1. LaAgMo2O6 (space group P4/mmm), at 8 GPa: PBE lattice constant a 3.935 Å, lattice constant c 7.828 Å, density 7.325 g/cm³, mean distance to the nearest neighbour 2.111 Å, mean distance from the Mo site to its 6 nearest neighbours 1.968 Å
2. perovskite NaMgF3 (space group Pnma): r2SCAN lattice constant a 5.483 Å, lattice constant b 7.622 Å, lattice constant c 5.319 Å, density 3.116 g/cm³, mean distance to the nearest neighbour 2.039 Å, shortest distance from Mg to its first shell of neighbours 1.979 Å; vs lab value: a = 5.487, b = 7.666, c = 5.361 Å (diffraction, on the paper's own axes), density 3.058 g/cm³ (neighborite, X-ray density)
3. orthorhombic NiCrO4 (space group Cmcm), ε_biax = +1.6% in the (001) plane: LDA lattice constant a 5.470 Å, lattice constant b 7.990 Å, lattice constant c 5.848 Å, density 4.539 g/cm³, mean distance to the nearest neighbour 1.698 Å, shortest distance from Ni to its first shell of neighbours 1.884 Å; vs lab value: NiCrO4 (Cmcm): a = 5.482, b = 8.237, c = 6.147 Å (powder, X-ray diffraction, on the paper's own axes)
4. hexagonal TiSiC2 (space group P63mc): PBE lattice constant a 3.238 Å, lattice constant c 10.41 Å, density 3.513 g/cm³, mean distance to the nearest neighbour 1.925 Å
5. trigonal SnGe2Si5 (space group P3m1): r2SCAN lattice constant a 3.966 Å, lattice constant c 13.12 Å, density 3.759 g/cm³, mean distance to the nearest neighbour 2.407 Å, shortest distance from Ge to its first shell of neighbours 2.421 Å, longest distance from Ge to its first shell of neighbours 2.535 Å
6. tetragonal Hf2Ti2VN5 (space group I4/mmm), ε_biax = +2% in the (001) plane: PBEsol lattice constant a 3.125 Å, lattice constant c 21.38 Å, density 9.125 g/cm³, mean distance to the nearest neighbour 2.071 Å, shortest distance from Ti to its first shell of neighbours 1.976 Å, longest distance from Ti to its first shell of neighbours 2.241 Å
7. tetragonal SiSn (space group I-4m2): PBE lattice constant a 5.349 Å, lattice constant c 3.059 Å, density 5.570 g/cm³, mean distance to the nearest neighbour 2.782 Å
8. orthorhombic PdNiSi2 (space group Pmn21), under uniaxial strain of -1.5% in the [010] direction: PBE lattice constant a 3.441 Å, lattice constant b 5.354 Å, lattice constant c 5.922 Å, density 6.737 g/cm³, mean distance to the nearest neighbour 2.355 Å, shortest distance from Ni to its first shell of neighbours 2.362 Å
9. YNbO4 (space group P21), -1% biaxial strain in the (001) plane: r2SCAN lattice constant a 5.142 Å, lattice constant b 5.142 Å, lattice constant c 5.417 Å, density 5.747 g/cm³, mean distance to the nearest neighbour 2.013 Å, shortest distance from O to its first shell of neighbours 1.906 Å; vs lab value: unstrained YNbO4 (β-fergusonite, C2/c): density 5.57 g/cm³ (calculated from cell)
10. trigonal LiBSe2 (space group P3m1), ε_biax = +1.5% in the (0001) plane: LDA lattice constant a 3.558 Å, lattice constant c 6.423 Å, density 4.143 g/cm³, mean distance to the nearest neighbour 2.089 Å, shortest distance from Se to its first shell of neighbours 1.895 Å, longest distance from Se to its first shell of neighbours 2.238 Å
11. Th2S3-type Ti2O3: PBE lattice constant a 7.878 Å, lattice constant b 2.852 Å, lattice constant c 8.196 Å, density 5.184 g/cm³, mean distance to the nearest neighbour 2.053 Å; vs lab value: a = 7.825, b = 2.851, c = 8.097 Å (powder, X-ray diffraction, on the paper's own axes); Ti2O3 (corundum, R-3c): density 4.49 g/cm³
12. tetragonal WTi2 (space group I4/mmm): PBEsol lattice constant a 3.191 Å, lattice constant c 9.440 Å, density 9.657 g/cm³, mean distance to the nearest neighbour 2.688 Å, shortest distance from W to its first shell of neighbours 2.688 Å, longest distance from W to its first shell of neighbours 2.688 Å
13. Cd2Bi (space group P63/mmc), at 6 GPa: PBE lattice constant a 5.273 Å, lattice constant c 6.071 Å, density 9.856 g/cm³, mean distance to the nearest neighbour 3.036 Å, shortest distance from Cd to its first shell of neighbours 3.036 Å, longest distance from Cd to its first shell of neighbours 3.402 Å
14. CuInSe2 (space group P-4m2): r2SCAN lattice constant a 4.126 Å, lattice constant c 5.778 Å, density 5.676 g/cm³, mean distance to the nearest neighbour 2.474 Å; vs lab value: CuInSe2 (chalcopyrite, I-42d): density 5.77 g/cm³
15. GeSi7 (space group R3m): PBEsol lattice constant a 3.863 Å, lattice constant c 37.81 Å, density 2.745 g/cm³, mean distance to the nearest neighbour 2.356 Å, shortest distance from Ge to its first shell of neighbours 2.377 Å, longest distance from Ge to its first shell of neighbours 2.399 Å
16. orthorhombic HfZrTi2Si4 (space group Pmmm): PBEsol lattice constant a 3.737 Å, lattice constant b 4.443 Å, lattice constant c 7.600 Å, density 6.287 g/cm³, mean distance to the nearest neighbour 2.629 Å
17. trigonal In2PSb (space group P3m1), pressurized to 2 GPa: LDA lattice constant a 4.269 Å, lattice constant c 7.075 Å, density 5.686 g/cm³, mean distance to the nearest neighbour 2.568 Å, shortest distance from P to its first shell of neighbours 2.503 Å, longest distance from P to its first shell of neighbours 2.568 Å
18. trigonal Ba2ZrTiS6 (space group P-3m1), ε_biax = -3.6% in the (11-20) plane: PBEsol lattice constant a 6.581 Å, lattice constant c 5.758 Å, density 4.528 g/cm³, mean distance to the nearest neighbour 2.599 Å, shortest distance from S to its first shell of neighbours 2.407 Å, longest distance from S to its first shell of neighbours 2.512 Å
19. trigonal AlB3N3P (space group P3m1): PBE+D3(BJ) lattice constant a 2.826 Å, lattice constant c 12.29 Å, density 2.586 g/cm³, mean distance to the nearest neighbour 1.676 Å
20. RbFeTe2 (space group C2/c), -1.5% biaxial strain in the (100) plane: PBE lattice constant a 8.162 Å, lattice constant b 12.82 Å, lattice constant c 5.892 Å, density 4.593 g/cm³, mean distance to the nearest neighbour 2.839 Å, shortest distance from Rb to its first shell of neighbours 3.743 Å
21. tetragonal Li4SrSe2I2 (space group P4/mmm): PBEsol lattice constant a 4.686 Å, lattice constant c 11.26 Å, density 3.541 g/cm³, mean distance to the nearest neighbour 2.679 Å
22. beta-WP2: PBE lattice constant a 3.189 Å, lattice constant b 11.21 Å, lattice constant c 5.003 Å, density 9.127 g/cm³, mean distance to the nearest neighbour 2.277 Å, shortest distance from P to its first shell of neighbours 2.169 Å; vs lab value: a = 3.165, b = 11.16, c = 4.973 Å (diffraction, on the paper's own axes), density 9.17 g/cm³ (MoP2 type)
23. tetragonal Sr2IrO4 (space group I4/mmm), pressurized to 1.5 GPa: PBE lattice constant a 3.942 Å, lattice constant c 12.70 Å, density 7.259 g/cm³, mean distance to the nearest neighbour 2.129 Å, shortest distance from Ir to its first shell of neighbours 1.971 Å, longest distance from Ir to its first shell of neighbours 2.074 Å; vs lab value: Sr2IrO4 (K2MgF4 type, I4/mmm) at ambient pressure: a = 3.89, c = 12.92 Å
24. orthorhombic ZrTiSi2 (space group Pmn21), ε_biax = -2.4% in the (001) plane: PBE lattice constant a 3.639 Å, lattice constant b 6.608 Å, lattice constant c 5.249 Å, density 5.138 g/cm³, mean distance to the nearest neighbour 2.511 Å, shortest distance from Si to its first shell of neighbours 2.411 Å